First-principles data

According to HSE06@PBE, Pb<sub>2</sub>STe [R-3m] has a calculated widest gap near the Fermi level of 1.075 eV and a calculated gap between filled and empty levels of 1.075 eV. According to DFT-r2SCAN, F substituting for N (next to 3 Hf and 3 Zr) in HfZrTiN3 [P3m1] (1 in 12) has a density of states within about 0.4 eV of the Fermi level of 0.357 states/eV per atom. At the PBE+D3(BJ) level, As<sub>3</sub>GaIn<sub>4</sub>P<sub>2</sub> [Imm2] shows a volume of 26.4 Å³ per atom. At the DFT-PBEsol level, a CsRb<sub>3</sub>(110) slab [Fm-3m] (4.0 Å film) (remark: doubtful: the k-mesh, or the interpolation on it, may be too coarse) shows a density of states within about 0.2 eV of the Fermi level of 0.890 states/eV per atom. At the HSE06@PBE level, an AlAsInP(11-20) slab [P3m1] (4.1 Å film) shows a calculated smallest direct gap of 2.696 eV. At the PET-OMat-S (machine-learned potential) level, Cr2In [I4/mmm] shows an energy of formation of 0.29 eV per atom. According to DFT-PBEsol, a CuFeO<sub>3</sub>Sr(010) slab [Amm2] (3.9 Å film) has a surface energy of 0.75 J/m². According to PBE+D3(BJ), ClOTi [Pmmn] has a volume of 16.0 Å³ per atom. When it is measured, the volume is 17.14 Å³/atom (diffraction).